r2SCAN meta-GGA predicts that a nanosheet of Ge2PBr has an electron affinity χ of 4.3 eV. HSE06@PBE predicts that cubic Na3PS4 has a calculated Eg of 3.3 eV. Experimentally, Na3PS4 (P-421c) has a band gap of 4.05 eV (powder, UV-vis diffuse reflectance). r2SCAN meta-GGA gives Al2PAs(010) surface (Cm, no. 8) (d_slab = 9.9 Å) (remark: doubtful: it includes the strain energy of another functional's geometry) a surface energy σ of 0.9 J/m². DFT (PBE) gives P substituting for Te in a sheet of TiPtSe3Te (1 in 6) (remark: doubtful) an E_vac − EF of 4.6 eV.